Simulation summary

MgO (space group P6<sub>3</sub>/mmc)
functional: DFT (r2SCAN)
mean atomic volume: 9.3 Å3/atom
observed: MgO (Fm-3m): volume 9.33 Å³/atom (diffraction)

ZnSnP<sub>2</sub> (space group R-3m)
functional: r²SCAN+rVV10
calculated band gap: 0.49 eV
observed: ZnSnP2 (I-42d): band gap 1.45 eV (298 K)